Computed values

AuGaZr2 in P4/mmm by HISS → calculated band-gap energy 0.00 eV
Ga3AlN4 in Amm2 by r2SCAN → calculated Eg^dir 2.662 eV; vs measured: Ga3AlN4 (alloy, P63mc): band gap 3.95 eV (film, 106 nm, 300 K, spectroscopic ellipsometry)
I6InSeTl in I-4 by r2SCAN → density ρ 5.467 g/cm3, average nearest-neighbor distance ⟨dNN⟩ 3.012 Å, lattice parameter a 7.691 Å, lattice parameter c 11.91 Å, average distance from the I site to the atoms in its nearest-neighbour shell 2.829 Å
pyrochlore Lu2Hf2O7 in Fd-3m by r2SCAN → density ρ 9.774 g/cm3, average nearest-neighbor distance ⟨dNN⟩ 2.111 Å, lattice parameter a 10.36 Å, mean distance d_avg of the 6 nearest atoms from the Hf site 2.061 Å; vs measured: Lu2Hf2O7 (defect-fluorite, Fm-3m): density 9.95 g/cm³
Mg5SeTe4 in I-4m2 by r2SCAN → density ρ 3.671 g/cm3, average nearest-neighbor distance ⟨dNN⟩ 2.739 Å, lattice parameter a 4.510 Å, lattice parameter c 31.62 Å, mean distance d_avg of the 4 nearest atoms from the Se site 2.625 Å
CaGe in Cmcm by HSE06 → density of states within about 0.2 eV of the Fermi energy 0.297 states/eV per atom
ZnZr2 in P63/mmc by HSE06 → V/N 20.2 Å³ per atom
SnGe9Si2 in P3m1 by r2SCAN (remark: without LO-TO splitting) → highest optical phonon frequency at Γ 387 cm^-1
double perovskite Ba2MgO6W in Fm-3m by mTASK → calculated band-gap energy 3.96 eV
Au3Bi2CsK2 in R-3m by r2SCAN (remark: doubtful) → orientationally averaged electronic relative permittivity εr,∞ 9.735, polarization-averaged long-wavelength refractive index 3.120
CoPd8 in I4/mmm by PBEsol (remark: without LO-TO splitting) → highest optical phonon frequency at Γ 216 cm^-1
At2Cl in C2 by optB86b-vdW (remark: doubtful) → hole effective mass (harmonic mean over directions) 1.460 m0